| Compound | Symmetry | System | Method | Result |
|---|---|---|---|---|
| Sc2PtSi3 | P21/m | - | r²SCAN | shear modulus 60 GPa; Young's modulus 155 GPa |
| monoclinic Au(NO2)(NO3)4 | P2_1/c | - | HSE06+D3 | formation energy -0.1 eV per atom |
| tetragonal MgCd2ZnSe4 | I-4 | - | HSE | calculated least direct gap 2.23 eV |
| tetragonal PrPd2As2 | I4/mmm | (105) slab | r²SCAN | work function 3.6 eV |
| c-Zr3N4 | - | - | HSE | net magnetic moment 0.0 μB per atom |
| orthorhombic BaIn2Te2S2 | Cccm | - | HSE | calculated band gap 2.5 eV |
| tetragonal SrAu5Cd | I-4m2 | - | r²SCAN | density 13.63 g/cm³; energy above competing phases 4 meV/atom; cohesive energy 3.32 eV/atom; states at Fermi level 0.33 per eV per atom |
| hexagonal HoMgNi | P-62m | (11-20) slab, nonmagnetic calculation | GGA-PBEsol | surface energy 1.1 J/m² |
| tetragonal TlBC4N4 | I4_1/a | gap: G0W0, wavelength: 589, thickness: 500 | G0W0 from r2SCAN | calculated band gap by G0W0 to which the spectrum is moved 8.04 eV |
| orthorhombic BiSbS3 | Pnma | - | r2SCAN+rVV10 | bulk modulus 31 GPa |
| rhombohedral CaBi3O6 | R-3 | - | HSE | calculated band gap 0.0 eV |
| triclinic Ta7Nb8C16Bi | P-1 | - | r²SCAN | net magnetic moment 0.0 μB per atom |
| monoclinic Sr5Ga6O14 | P2_1/c | - | an estimate of Ce³⁺'s light (PBEsol ΔSCF and a learned potential's force constants, scaled to measurement) | estimated energy of Ce³⁺'s 5d-4f emission 2.63 eV |
| PbIn8Ga16Al6SiO48 | C2 | no spin | r2SCANh | density 5.96 g/cm³ |
| cubic HfPd | Pm-3m | (111) slab | DFT-LDA | surface energy 2.0 J/m² |
| orthorhombic YNiAl2 | Cmcm | (041) slab, nonmagnetic calculation | r²SCAN | work function 3.7 eV |